Calculated properties

When CaGaNi2(10-10) (#194) (10.6 Å thick film) is calculated with HSE06, the work function is 3.3 eV.
When Ba2O5Y2 (#12) is calculated with r²SCAN, the bulk modulus is 108 GPa.
We ran r²SCAN on NiTi3 (#63) and found that its density of states within about 0.2 eV of the Fermi level is 0.890 states/eV per atom.
When HgMgS4Zn2(11-20) (#160) (5.9 Å thick film) is calculated with HSE06, the calculated band gap is 3.1 eV.
When the Pd_Rh defect in NbNi2Rh (#59) (1 of 8 replaced) is calculated with PBEsol, the density of states within about 0.4 eV of the Fermi level is 0.656 states/eV per atom.
We ran r²SCAN+SOC on the (10-10) surface of AuCu (R-3m) (12.2 Å film) (remark: doubtful: it includes the strain energy of another functional's geometry) and found that its surface energy is 1.2 J/m2.
When the As_Te defect (site 1 of 2) in Pt4SSe5Te2 (#156) (1 of 6 replaced) is calculated with MS1 (remark: doubtful: it includes the strain energy of another functional's geometry), the substitution energy is 0.0 eV.
We ran HSE06 on As4Cd2GePb (#42) and found that its density of states within about 0.4 eV of the Fermi level is 0.125 states/eV per atom.
We ran PBEsol on Mg3Pd2RuSn3 (#189) (remark: doubtful) and found that its density of states within about 0.2 eV of the Fermi level is 0.475 states/eV per atom.
We ran PBEsol on chromium monophosphide(100) (#109) (9.0 Å thick film) (remark: doubtful) and found that its mean distance to the nearest neighbour is 2.285 Å, its distance between the film's outermost nuclei is 7.775 Å and its shortest distance between two atoms is 2.252 Å.
We ran HSE06 on CaN2SrZn (#107) and found that its bulk modulus is 77 GPa.
When AgBr6K2Ni(10-10) (#148) (6.3 Å thick film) is calculated with PBEsol, the mean distance to the nearest neighbour is 2.566 Å, the distance between the film's outermost nuclei is 7.125 Å and the shortest distance between two atoms is 2.260 Å.
When the V_Ba^{0} defect (next to 2 Ag and 10 Zn) in AgBa2Zn3 (#69) (24-atom simulation cell) is calculated with PBEsol, the density of states within about 0.4 eV of the Fermi level is 0.701 states/eV per atom.
We ran rMS-RPBEl on Ba3O12Ta4 (#229) (remark: doubtful: it includes the strain energy of another functional's geometry) and found that its formation energy is -2.8 eV/atom.
We ran HISS on KO3Tc(001) (#11) (13.0 Å thick film) and found that its calculated band gap is 3.5 eV.
When AsTeU(100) (#129) (8.1 Å thick film) is calculated with PBEsol, the surface energy is 1.0 J/m2.
We ran r²SCAN on the Mg_i^{0} defect in AgBaMg (#139) (30-atom host supercell, chemical potentials taken from the elemental phases) and found that its formation energy is 1.1 eV.
In the lab, undoped CdO6Rb2Se2 (R-3m) shows a band gap of 4.75 eV (powder, UV-vis diffuse reflectance). We ran r²SCAN+D4 on the S_O defect in CdO6Rb2Se2 (#166) (1 of 24 replaced) and found that its calculated widest gap near the Fermi level is 4.112 eV and its calculated gap between filled and empty levels is 4.112 eV.
When TaTi3Mo5 (Cm) is calculated with SCAN+rVV10, the density of states within about 0.4 eV of the Fermi level is 1.054 states/eV per atom.
When Sc substituting for Ta (12-fold site) in Ta3B2 (P4/mbm) (1 in 18) is calculated with BEEF-vdW, the density of states within about 0.4 eV of the Fermi level is 0.351 states/eV per atom.
When the V_Ge^{0} defect (site 1 of 2) in a sheet of ordered Sn0.5Ge0.5Se (32-atom simulation cell) is calculated with HISS (remark: doubtful: the k-mesh, or the interpolation on it, may be too coarse), the ionization potential is 4.9 eV.
When Ge substituting for Al (site 1 of 6) in TaNb3Al12 (P2/m) (1 in 24) is calculated with HSE06, the density of states within about 0.4 eV of the Fermi level is 0.148 states/eV per atom.
When the V_Zr^{0} defect in GeLaZr (#139) (30-atom simulation cell) is calculated with vdW-DF-cx, the density of states within about 0.4 eV of the Fermi level is 1.179 states/eV per atom.
We ran PBEsol on a neutral Zn-on-Hg antisite in Hg2Zn3S4Se (I-4m2) (30-atom cell, from the pure elements) and found that its formation energy is -1.2 eV.